With DFT-PBEsol, we obtain for a neutral Ga vacancy in GaAl3N4 (P3m1) (under +3% of biaxial strain in the (0001) plane, 32-atom cell, from the pure elements) an E_f of 7.47 eV.
With DFT-r2SCAN, we obtain for Sn4S5Te3 (R3m) a cell volume per atom of 27.9 Å^3/atom.
Calculations on the (010) surface of Be2CdZnTe3Se (Cm, No. 8) (10.3 Å thick) with DFT-r2SCAN yield an electron affinity (EA) of 3.38 eV.
Calculations on the (11-20) surface of ordered PbS0.8Te0.2 (R-3m, No. 166) (8.6 Å thick) with DFT-r2SCAN yield an E_vac − E_VBM of 4.86 eV.
With SevenNet-0 (machine-learned potential), we obtain for the (110) surface of zinc-blende InSb (F-43m, No. 216) (9.1 Å thick) an E_surf of 0.32 J/m2.
Calculations on ordered Mg0.75Zn0.25O (Cmmm, No. 65) with PBEsol+D3 yield a me* of 0.30 mₑ.
Calculations on the (11-20) surface of ordered Ga0.8Al0.2P (R3m, No. 160) (7.7 Å thick) with HSE03 yield an electron affinity (EA) of 4.08 eV.
Calculations on the (100) surface of BaIn2SiGe (I4mm, No. 107) (6.9 Å thick) with DFT-PBEsol yield a theoretical E_gap of 0.00 eV.
Calculations on Zn substituting for Cu (6-fold site) in Ti4Cu2O (F-43m) (1 in 8) with PW91 (remark: doubtful: it includes the strain energy of another functional's geometry) yield a substitution energy E_sub of -0.30 eV.
With PBE0, we obtain for an O-for-H substitution (2-fold site) in K2MgH4 (I4/mmm, No. 139) (doped with 12.5% oxygen and biaxially strained by +3.6% in the (001) plane) a theoretical electronic gap between occupied and empty levels of 0.000 eV, a net μ_spin per cell of 1 μ_B and a largest local spin magnetic moment μ_spin of 0.133 μ_B.
Calculations on a neutral Sn-site vacancy in ordered Sn0.2Si0.8C (R3m, No. 160) (calculated in a cell of 40 atoms) with DFT (LDA) (remark: doubtful: the moment doesn't fit the electron count, so bands are partly filled on this k-mesh) yield a net μ_spin per cell of 1.13 μ_B and a largest local spin magnetic moment μ_spin of 0.321 μ_B.
With DFT-PBEsol, we obtain for Br substituting for Te in PtTe2 (P-3m1) (1 in 18) a length of lattice vector a of 4.036 Å, a lattice parameter c of 5.172 Å, a ⟨dNN⟩ (dopant site, 3-fold coordination) of 2.798 Å and a ΔV_atom/V_atom of 0.143 %.
With PET-MAD-S 1.6 (machine-learned potential), we obtain for CsAgF3 perovskite (remark: doubtful) an E_f of -2.10 eV/atom.
Calculations on the (001) surface of ZrAs2 (Pnma, No. 62) (13.7 Å thick) with DFT-PBE yield a vacuum work function of 4.23 eV.
With DFT (LDA), we obtain for the (110) surface of AgCu2Al3 (P2/m, No. 10) (4.8 Å thick) (remark: doubtful) a DOS within ~0.2 eV of EF of 0.268 states/eV per atom.
Calculations on a Ga-for-Cd substitution in ordered Cd0.5Mg0.5S (P3m1, No. 156) (substituted fraction x = 1/9) with DFT-PBE yield a length of lattice vector a of 4.122 Å, a lattice parameter c of 6.661 Å, a ⟨dNN⟩ (dopant site, 4-fold coordination) of 2.457 Å and a ΔV_atom/V_atom of -0.200 %.
Calculations on a sheet of rhombohedral WS2 (number of layers: 1) with DFT-PBE (remark: doubtful: it includes the strain energy of another functional's geometry) yield an E_f of -0.90 eV/atom.
With DFT-PBEsol, we obtain for a P-for-O substitution (site 1 of 4) in AlTaO4 (C2/m, No. 12) (substituted fraction x = 1/24) a substitution energy E_sub of 8.46 eV.
With DFT (LDA), we obtain for the (110) surface of TiCo2Mn (Fm-3m) (8.0 Å film) a magnetic moment of 1.00 Bohr magnetons per atom.
Calculations on a sheet of BiSbSe3 (R3m, No. 160) (3 layers thick) with DFT-HSE06 yield a theoretical E_gap of 0.54 eV.
With DFT-PBEsol, we obtain for a Na-for-Sr substitution in Sr2ZrSnO6 (I4/m, No. 87) (substituted fraction x = 1/6) a length of lattice vector a of 5.722 Å, a lattice parameter c of 8.248 Å, a ⟨dNN⟩ (dopant site, 8-fold coordination) of 2.771 Å and a ΔV_atom/V_atom of -0.039 %.
With PBE0, we obtain for ordered CuI0.25Br0.75 (P-43m, No. 215) a theoretical E_gap of 3.02 eV.
Calculations on the (001) surface of SrLaI4 (C2/c, No. 15) (12.4 Å thick) with DFT-PBE yield a mean nearest-neighbor separation of 3.279 Å, a separation of the film's two opposite outermost atomic planes of 11.20 Å and a minimum atomic pair distance r_min of 3.164 Å.
Calculations on the (111) surface of cuprite Cu2O (7.5 Å thick) with DFT-PBE yield an E_vac − E_VBM of 4.87 eV. As measured, it has an ionisation energy of 5.62 eV (cuprite, simple cubic, (111) face, 300 K, photoemission with 6 eV laser light).
Calculations on ordered Zn0.5Cd0.5O (P4/mmm, No. 123) with PBEsol+D3(BJ) yield a cell volume per atom of 11.4 Å^3/atom.
With MACE-MPA-0 (machine-learned potential), we obtain for NiIr3 (Pm-3m, No. 221) a bulk modulus of 341 GPa.
With PET-MAD-S 1.6 (machine-learned potential), we obtain for the (110) surface of LuScP2 (P4/mmm, No. 123) (5.4 Å thick) an E_surf of 0.89 J/m2.
With DFT-r2SCAN, we obtain for a Zr-for-La substitution in CsCl-type LaZn (Pm-3m, No. 221) (substituted fraction x = 1/16) a DOS within ~0.4 eV of EF of 0.905 states/eV per atom.
With DFT-PBEsol, we obtain for the (001) surface of Ta6Mo (C2/m) (14.5 Å film) a mean nearest-neighbor separation of 2.747 Å, a separation of the film's two opposite outermost atomic planes of 13.11 Å and a minimum atomic pair distance r_min of 2.679 Å.
Calculations on Al6PAs2Sb3 (Pm, No. 6) with DFT-PBE yield an E_f of -0.31 eV/atom.
With DFT-PBEsol, we obtain for a neutral Ta vacancy in TaV4Mo (F-43m) (24-atom cell) a DOS within ~0.4 eV of EF of 1.085 states/eV per atom.
Calculations on VCrTe3 (R-3, No. 148) with DFT-PBE yield a cell volume per atom of 25.1 Å^3/atom.